Calculated properties

compound & space group & system & method & remark & computed smallest direct gap [eV] & measured \\
\hline
magnesium zinc oxide MgZn$_2$O$_3$ & P6$_3$mc, hexagonal & (10$\bar{1}$0) biaxial strain, ε = +3% & DFT (PBE) & - & 1.147 & MgZn2O3 (alloy, P63mc): band gap = 3.99 eV (film, optical transmission) \\
ordered Sn$_{0.25}$Si$_{0.75}$ & R3m, rhombohedral & - & PBE+SOC & doubtful: the gap is so narrow that the bands may be crossed or inverted & 0.267 & - \\